Computed values

According to vdW-DF-cx, an ultrathin sheet of α-SnO [P4/nmm, no. 129] (2 layers thick) has a calculated band gap of 1.03 eV. Experiment gives SnO (P4/nmm) an optical gap of 4.2 eV (nanostructure, 1 layer, electron energy-loss onset).

According to DFT (PBEsol), the (010) surface of PtNiGe2 [Pmc21] (12.1 Å film) has a density of states within about 0.2 eV of the Fermi level of 0.512 states/eV per atom.

According to DFT (r2SCAN), monoclinic In6PAs3Sb2 [Cm, no. 8] has a density of states within about 0.4 eV of the Fermi level of 0.345 states/eV per atom.

At the SevenNet-0 (machine-learned potential) level, trigonal Ru3Co2NiAl6 [P-3m1, no. 164] shows a bulk modulus of 197 GPa.

At the DFT (PBEsol) level, rocksalt InP shows a density of states within about 0.2 eV of the Fermi level of 0.525 states/eV per atom and a mean Fermi velocity of 7.479 10⁵ m/s.

According to PBE+D3(BJ), Ga2TeSe [P-6m2] has a lattice constant a of 3.934 Å and a lattice constant c of 16.41 Å.

According to PET-MAD-S 1.6+D3(BJ) (machine-learned potential), a sheet of WSeTe [P63mc] (2 layers) has a cleavage energy of 0.46 J/m².

At the revPBE level, the orthorhombic RhIrO4(100) surface [Cmmm, no. 65] (film thickness 12.8 Å) shows a density of states within about 0.2 eV of the Fermi level of 0.695 states/eV per atom.